compound & symmetry & measured & theory & remark & result \\
\hline
HgI₄In₂Sn & C2/m & - & HSE06 & - & theoretical E_g^dir 1.51 eV; theoretical band gap including spin-orbit coupling 1.15 eV; theoretical SOC-corrected minimum direct gap 1.39 eV \\
AuO₃Sb & C2/m & - & HSE06 & - & theoretical E_g^dir 0.51 eV; theoretical band gap including spin-orbit coupling 0.44 eV; theoretical SOC-corrected minimum direct gap 0.44 eV \\
Ag₅Au₃S₄ & P1 & - & HSE06 & - & theoretical E_g^dir 1.71 eV; theoretical band gap including spin-orbit coupling 1.35 eV; theoretical SOC-corrected minimum direct gap 1.64 eV \\
O₅PTiTl & Pnna & - & HSE06 & - & theoretical E_g^dir 3.58 eV; theoretical band gap including spin-orbit coupling 3.56 eV; theoretical SOC-corrected minimum direct gap 3.56 eV \\
C₁₀H₁₄Cl₄ & P2₁ & - & HSE06 & - & theoretical E_g^dir 6.00 eV; theoretical band gap including spin-orbit coupling 6.00 eV \\
BFe₂O₅Sc & Pbam & - & HSE06 & - & theoretical E_g^dir 2.84 eV \\
Cl₆InU & R-3 & - & HSE06 & - & theoretical E_g^dir 2.42 eV \\
N₂O₅Zr₄ & I4cm & - & HSE06 & - & theoretical E_g^dir 3.75 eV; theoretical band gap including spin-orbit coupling 3.59 eV \\
C4H6AgN3 & I-42d & - & r2SCAN+rVV10 & - & theoretical E_g^dir 3.25 eV \\
CdUO2(TeO3)2 & C2/m & - & HSE06 & - & theoretical E_g^dir 3.85 eV; theoretical band gap including spin-orbit coupling 3.65 eV; theoretical SOC-corrected minimum direct gap 3.68 eV \\
BNpO₆Pb & C2 & - & HSE06 & - & theoretical E_g^dir 2.07 eV; theoretical band gap including spin-orbit coupling 1.76 eV; theoretical SOC-corrected minimum direct gap 1.84 eV \\
InPt₂SbTi₂ & I-42d & - & HSE06 & - & theoretical E_g^dir 1.28 eV; theoretical band gap including spin-orbit coupling 1.23 eV; theoretical SOC-corrected minimum direct gap 1.23 eV \\
Zn2In2O5 & P63/mmc & Zn2In2O5 (phase not stated): band gap = 2.9 eV (3.6e+20 carriers per cm³) & HSE06 & - & theoretical E_g^dir 2.44 eV; theoretical band gap including spin-orbit coupling 2.42 eV \\
Cl₂F₄NaSb & P4₂/m & - & r²SCAN & - & theoretical E_g^dir 4.31 eV; theoretical band gap including spin-orbit coupling 4.12 eV \\
BiLaOZn & P4/nmm & - & HSE06 & - & theoretical E_g^dir 0.56 eV; theoretical band gap including spin-orbit coupling 0.00 eV \\
Cl₃CsI & I4/mmm & - & HSE06 & - & theoretical E_g^dir 2.37 eV; theoretical band gap including spin-orbit coupling 2.00 eV; theoretical SOC-corrected minimum direct gap 2.00 eV \\
Li4CuH5 & R-3m & - & HSE06 & - & theoretical E_g^dir 2.00 eV; theoretical band gap including spin-orbit coupling 2.00 eV \\
Rb3PrAc2Se6 & C2/m & - & HSE06 & 4f levels left out & theoretical E_g^dir 3.17 eV \\
NaPuMo2O8 & I-4 & - & HSE06 & - & theoretical E_g^dir 2.47 eV \\
Ge₄SSe₃ & P-1 & GeS0.25Se0.75 (alloy, Pnma): band gap = 1.27 eV (nanostructure, diffuse reflectance) & GW (G₀W₀@r2SCAN) & - & theoretical E_g^dir 1.61 eV; renormalisation factor Z at the valence-band maximum 0.76; spectral weight of the quasiparticle peak at the CBM 0.78; theoretical band gap including spin-orbit coupling 1.60 eV; theoretical SOC-corrected minimum direct gap 1.60 eV \\
C14H20N2O3S & P-1 & - & HSE06 & - & theoretical E_g^dir 4.10 eV; theoretical band gap including spin-orbit coupling 4.09 eV \\
CsAgCl4 & C2/c & - & HSE06 & - & theoretical E_g^dir 2.19 eV; theoretical band gap including spin-orbit coupling 2.12 eV \\
C₁₈H₁₃Cl₂NO₂ & P-1 & - & HSE06 & - & theoretical E_g^dir 3.63 eV; theoretical band gap including spin-orbit coupling 3.60 eV \\
P₂Rb₄S₆ & P2₁/c & - & HSE06 & - & theoretical E_g^dir 4.10 eV; theoretical band gap including spin-orbit coupling 4.05 eV \\